DFT results

Crystal, Space group, Case, Method, Result, lab value
monoclinic Na₂Li₂PtO₄, C2/m, -, PBEsol, shear modulus (Hill average) 37.59 GPa; Young's modulus (Hill average) 95.51 GPa; Poisson's ratio (Hill average) 0.271; longitudinal speed of sound in a polycrystal 4.778 km/s; transverse speed of sound in a polycrystal 2.680 km/s, -
monoclinic CsK₂TlCl₄, P2/m, -, MACE-MPA-0 (machine-learned potential), shear modulus (Hill average) 8.62 GPa; Young's modulus (Hill average) 22.19 GPa; Poisson's ratio (Hill average) 0.288; longitudinal speed of sound in a polycrystal 2.998 km/s; transverse speed of sound in a polycrystal 1.637 km/s; elastic Debye temperature 164.7 K, -
rhombohedral RbTlPb₂Cl₆, R3, -, PET-MAD-S 1.6 (machine-learned potential), shear modulus (Hill average) 5.41 GPa; Young's modulus (Hill average) 14.90 GPa; elastic constant C11 33.02 GPa; elastic constant C12 22.39 GPa; elastic constant C13 17.06 GPa; elastic constant C33 18.89 GPa, -
hexagonal Ca₂AgCuAs₂, P6̄m2, -, PBEsol, shear modulus (Hill average) 38.33 GPa; Young's modulus (Hill average) 96.05 GPa; elastic constant C11 155.5 GPa; elastic constant C12 65.06 GPa; elastic constant C13 30.96 GPa; elastic constant C33 73.32 GPa, -
cubic LiHfCu₄, F4̄3m, -, PET-OMAD-S (machine-learned potential), shear modulus (Hill average) 57.21 GPa; Young's modulus (Hill average) 148.1 GPa; elastic constant C11 178.8 GPa; elastic constant C12 90.48 GPa; elastic constant C44 68.01 GPa; Poisson's ratio (Hill average) 0.294, -
Pt2Ag3Au3, Fmmm, -, PET-OMAD-S (machine-learned potential), shear modulus (Hill average) 40.34 GPa; Young's modulus (Hill average) 111.8 GPa; highest zone-centre vibration of the computed cell 185.8 cm⁻¹; Poisson's ratio (Hill average) 0.386; longitudinal speed of sound in a polycrystal 3.599 km/s; transverse speed of sound in a polycrystal 1.554 km/s, -
Ba4FeCoO6, C2/m, -, HSE06, shear modulus (Hill average) 41.16 GPa; Young's modulus (Hill average) 107.2 GPa; highest zone-centre vibration of the computed cell 518.5 cm⁻¹; largest spin moment on one atom 3.489 μB; energy of mixing from Ba2FeO3 and Ba2CoO3 in the Immm structure -12.87 meV/atom; Poisson's ratio (Hill average) 0.302, -
tetragonal LiBaP, P4/nmm, -, PBEsol, shear modulus (Hill average) 24.09 GPa; Young's modulus (Hill average) 60.08 GPa; elastic constant C11 78.80 GPa; elastic constant C12 15.14 GPa; elastic constant C13 27.35 GPa; elastic constant C33 59.32 GPa, -
orthorhombic HfSi₂C₃, Imm2, -, SevenNet-0 (machine-learned potential), shear modulus (Hill average) 71.04 GPa; Young's modulus (Hill average) 190.6 GPa; Poisson's ratio (Hill average) 0.341; longitudinal speed of sound in a polycrystal 6.881 km/s; transverse speed of sound in a polycrystal 3.378 km/s; elastic Debye temperature 492.9 K, -
trigonal VWSi₂C₄, P3m1, -, MACE-MPA-0 (machine-learned potential), shear modulus (Hill average) 45.68 GPa; Young's modulus (Hill average) 126.8 GPa; elastic constant C11 297.3 GPa; elastic constant C12 133.2 GPa; elastic constant C13 138.7 GPa; elastic constant C33 285.7 GPa, -
tetragonal TaAuNi₂, I4/mmm, -, MACE-MPA-0 (machine-learned potential), shear modulus (Hill average) 87.17 GPa; Young's modulus (Hill average) 231.2 GPa; elastic constant C11 289.2 GPa; elastic constant C12 171.9 GPa; elastic constant C13 194.4 GPa; elastic constant C33 298.9 GPa, -
rhombohedral Sb₂S₂Se, R3m, -, rev-vdW-DF2, shear modulus (Hill average) 23.81 GPa; Young's modulus (Hill average) 58.88 GPa; elastic constant C11 94.98 GPa; elastic constant C12 26.53 GPa; elastic constant C13 20.98 GPa, -
trigonal TlCdRhCl₆, P312, -, PET-OMAD-S (machine-learned potential), shear modulus (Hill average) 7.39 GPa; Young's modulus (Hill average) 19.97 GPa; elastic constant C11 41.44 GPa; elastic constant C12 25.78 GPa; elastic constant C13 15.67 GPa; elastic constant C33 21.94 GPa, -
monoclinic Ca₂Sn₃As, Cm, -, SevenNet-l3i5 (machine-learned potential), shear modulus (Hill average) 10.39 GPa; Young's modulus (Hill average) 28.55 GPa; highest zone-centre vibration of the computed cell 191.3 cm⁻¹; energy of mixing from CaSn2 and CaAs2 in the Cmcm structure -11.07 meV/atom; Poisson's ratio (Hill average) 0.374; longitudinal speed of sound in a polycrystal 3.165 km/s, -
monoclinic Nb₄VCrC₂N₄, Cm, -, PET-OMat-S (machine-learned potential), shear modulus (Hill average) 184.5 GPa; Young's modulus (Hill average) 460.7 GPa; highest zone-centre vibration of the computed cell 686.0 cm⁻¹; energy of mixing from Nb2VCN2 and Nb2CrCN2 in the Amm2 structure -2.657 meV/atom; Poisson's ratio (Hill average) 0.248; longitudinal speed of sound in a polycrystal 8.647 km/s, -
hexagonal CuMgAs, P6₃mc, -, PET-MAD-S 1.6 (machine-learned potential), shear modulus (Hill average) 30.80 GPa; Young's modulus (Hill average) 79.21 GPa; elastic constant C11 156.7 GPa; elastic constant C12 35.40 GPa; elastic constant C13 24.94 GPa; elastic constant C33 91.91 GPa, -
monoclinic Sc₄N₂O₃, C2/m, -, MACE-MPA-0 (machine-learned potential), shear modulus (Hill average) 79.46 GPa; Young's modulus (Hill average) 201.7 GPa; Poisson's ratio (Hill average) 0.269; longitudinal speed of sound in a polycrystal 8.153 km/s; transverse speed of sound in a polycrystal 4.582 km/s; elastic Debye temperature 654.5 K, -
half-Heusler TiPdSn, F-43m, -, r2SCAN, shear modulus (Hill average) 53.20 GPa; Young's modulus (Hill average) 140.6 GPa; elastic constant C11 185.7 GPa; elastic constant C12 104.3 GPa; elastic constant C44 63.66 GPa, -
hexagonal lanthanum fluoride selenide, P6₃mc, -, SevenNet-0 (machine-learned potential), shear modulus (Hill average) 21.75 GPa; Young's modulus (Hill average) 58.35 GPa; elastic constant C11 95.43 GPa; elastic constant C12 52.15 GPa; elastic constant C13 38.08 GPa; elastic constant C33 105.5 GPa, -
monoclinic Cd₂Sn₃O₈, C2/m, -, PBEsol, shear modulus (Hill average) 35.71 GPa; Young's modulus (Hill average) 96.84 GPa; Poisson's ratio (Hill average) 0.356; longitudinal speed of sound in a polycrystal 4.902 km/s; transverse speed of sound in a polycrystal 2.319 km/s, -
monoclinic KLiCdO₂, C2/m, -, PBEsol, shear modulus (Hill average) 19.98 GPa; Young's modulus (Hill average) 53.30 GPa; Poisson's ratio (Hill average) 0.334; longitudinal speed of sound in a polycrystal 4.375 km/s; transverse speed of sound in a polycrystal 2.185 km/s, -
trigonal Zr₂SnS₃Se₃, P3m1, -, rVV10, shear modulus (Hill average) 21.92 GPa; Young's modulus (Hill average) 54.80 GPa; elastic constant C11 111.4 GPa; elastic constant C12 28.18 GPa; elastic constant C13 13.37 GPa, -
tetragonal In₂AsSb, P4̄m2, -, PET-OMAD-S (machine-learned potential), shear modulus (Hill average) 21.52 GPa; Young's modulus (Hill average) 55.72 GPa; elastic constant C11 79.18 GPa; elastic constant C12 19.83 GPa; elastic constant C13 36.16 GPa; elastic constant C33 64.22 GPa, -
InGa4As5, R3m, -, GFN1-xTB (tight binding), shear modulus (Hill average) 26.07 GPa; Young's modulus (Hill average) 68.03 GPa; elastic constant C11 96.34 GPa; elastic constant C12 40.06 GPa; elastic constant C13 35.52 GPa; elastic constant C33 108.7 GPa, -
cubic Nb₃VFe₄Sb₄, P4̄3m, -, PET-OMat-S (machine-learned potential), shear modulus (Hill average) 81.74 GPa; Young's modulus (Hill average) 209.7 GPa; highest zone-centre vibration of the computed cell 319.4 cm⁻¹; energy of mixing from NbFeSb and VFeSb in the F-43m structure 7.549 meV/atom; Poisson's ratio (Hill average) 0.283; longitudinal speed of sound in a polycrystal 5.706 km/s, -
orthorhombic Ga₂Al₂As₃Bi, Cmm2, -, GFN1-xTB (tight binding), shear modulus (Hill average) 20.72 GPa; Young's modulus (Hill average) 54.42 GPa; Poisson's ratio (Hill average) 0.313; longitudinal speed of sound in a polycrystal 3.916 km/s; transverse speed of sound in a polycrystal 2.042 km/s; elastic Debye temperature 229.0 K, -
monoclinic LaHf₂Zn₃In₆, C2/m, -, PET-MAD-S 1.6 (machine-learned potential), shear modulus (Hill average) 38.28 GPa; Young's modulus (Hill average) 97.70 GPa; highest zone-centre vibration of the computed cell 201.2 cm⁻¹; energy of mixing from HfZnIn2 and LaZnIn2 in the P4/mmm structure 11.79 meV/atom; Poisson's ratio (Hill average) 0.276; longitudinal speed of sound in a polycrystal 3.717 km/s, -
rhombohedral MgCdZnSe₃, R3m, -, SevenNet-l3i5+D3(BJ) (machine-learned potential), shear modulus (Hill average) 13.90 GPa; Young's modulus (Hill average) 38.23 GPa; elastic constant C11 68.52 GPa; elastic constant C12 42.25 GPa; elastic constant C13 37.60 GPa; elastic constant C33 90.53 GPa, -
rhombohedral Pb₅S₂Se₂Te, R3m, -, PET-OMat-S (machine-learned potential), shear modulus (Hill average) 23.03 GPa; Young's modulus (Hill average) 59.05 GPa; elastic constant C11 74.38 GPa; elastic constant C12 26.08 GPa; elastic constant C13 35.80 GPa; elastic constant C33 62.35 GPa, -
cubic K₂NaSb, F4̄3m, -, MACE-MPA-0 (machine-learned potential), shear modulus (Hill average) 6.31 GPa; Young's modulus (Hill average) 16.30 GPa; elastic constant C11 18.23 GPa; elastic constant C12 10.46 GPa; elastic constant C44 8.73 GPa; Poisson's ratio (Hill average) 0.292, -
zinc-blende GaN, F-43m, at 12 GPa, PET-OMAD-S (machine-learned potential), shear modulus (Hill average) 101.0 GPa; Young's modulus (Hill average) 264.8 GPa; elastic constant C11 310.5 GPa; elastic constant C12 194.4 GPa; elastic constant C44 146.4 GPa; Poisson's ratio (Hill average) 0.311, "GaN (F-43m): Young's modulus 293 GPa (film, Berkovich nanoindentation), C12 149 GPa (film, 515 nm, 295 K, surface Brillouin scattering), C44 157.7 GPa (film, 515 nm, 295 K, surface Brillouin scattering); GaN (F-43m) at ambient pressure: C11 285 GPa (4.7 K, picosecond acoustics); GaN (P63mc) at ambient pressure: shear modulus 120 GPa (isotropic average); GaN (wurtzite, P63mc) at ambient pressure: Poisson's ratio 0.23"
trigonal Ru₂Al₇, P3̄1m, -, PBEsol, shear modulus (Hill average) 52.71 GPa; Young's modulus (Hill average) 139.2 GPa; elastic constant C11 178.0 GPa; elastic constant C12 107.9 GPa; elastic constant C13 84.15 GPa; elastic constant C33 258.4 GPa, -